Simulation summary

At the PBE level, Mg3Cd3Zn2S8 (C2/m, No. 12) (at 1.5 GPa) shows a hole mass (harmonic mean over directions) of 0.543 m_e.
According to PBEsol, NaLi7O4 (Cm, No. 8) (+0.5% biaxial strain in the (010) plane) has a volume of 9.0 Å³ per atom.
At the PET-OMat-S (machine-learned potential) level, zinc silicon nitride (ZnSiN2) (P3m1, No. 156) (+2.4% biaxial strain in the (0001) plane) shows a lowest optical phonon at the zone centre (negative if imaginary) of 177.4 cm⁻¹.
According to SevenNet-0 (machine-learned potential), GeBi2STe3 (Imm2, No. 44) has a lowest optical phonon at the zone centre (negative if imaginary) of -142.7 cm⁻¹.
According to PBE, W2PtNi (Pmmm, No. 47) (+0.5% biaxial strain in the (001) plane) (remark: without LO-TO splitting) has a top optical phonon of 216 cm⁻¹.
In experiments on BaTiO3 (R3m), the volume is 12.83 Å³/atom (diffraction). At the CHGNet 0.3.0 (machine-learned potential) level, barium titanate (BaTiO3) (I4/m, No. 87) shows a volume of 15.9 Å³ per atom.
At the PBEsol level, K2Hg3Ge2S8 (C2) (+1.5% uniaxial strain along [100]) shows an energy relative to the unstrained cell of 0.315 meV/atom and a uniaxial stress, positive in tension of 0.292 GPa.
At the PBE level, KBiHf2O6 (C2/m) shows a density of 6.259 g/cm³, a mean distance to the nearest neighbour of 2.102 Å, a lattice constant a of 11.87 Å, a lattice constant b of 5.756 Å, a lattice constant c of 5.934 Å and a β of the conventional cell of 113.4 °.
At the PET-OMAD-S+D3(BJ) (machine-learned potential) level, Ga5AlP3As3 (Pm, No. 6) (+3.6% biaxial strain in the (010) plane) shows an energy relative to the unstrained cell of 25.58 meV/atom and a mean in-plane stress, positive in tension of 5.305 GPa.
According to LDA, SiGeO4 (Cmmm, No. 65) (-2.25% biaxial strain in the (001) plane) has a mean electronic relative permittivity of 3.856 and a long-wavelength refractive index (mean over directions) of 1.964.
According to PBE, Pt5InP (P4/mmm, No. 123) (+1% biaxial strain in the (110) plane) has a density of states within about 0.2 eV of the Fermi level of 0.208 states/eV per atom, an energy relative to the unstrained cell of 3.714 meV/atom and a mean in-plane stress, positive in tension of 3.656 GPa.
At the r²SCAN level, TaNbO5 (I4mm) shows a volume of 18.9 Å³ per atom.
According to PBE, Sn4GeSi3 (R3m, No. 160) (+1% biaxial strain in the (0001) plane) has a density of states within about 0.2 eV of the Fermi level of 0.134 states/eV per atom.
At the PET-OMat-S (machine-learned potential) level, scandium nitride (ScN) (Fm-3m, No. 225) (on the lattice of TbN) shows a shear modulus (Hill average) of 42.35 GPa, a Young's modulus (Hill average) of 102.3 GPa, an elastic constant C11 of 61.96 GPa, an elastic constant C12 of 56.39 GPa, an elastic constant C44 of 128.1 GPa and a Poisson's ratio (Hill average) of 0.207.
At the HSE06@PBE level, Tl2ClBr (R-3m, No. 166) shows a computed band gap of 2.61 eV.
At the SevenNet-l3i5 (machine-learned potential) level, HfTa3O8 (C2/m, No. 12) shows a volume of 12.2 Å³ per atom.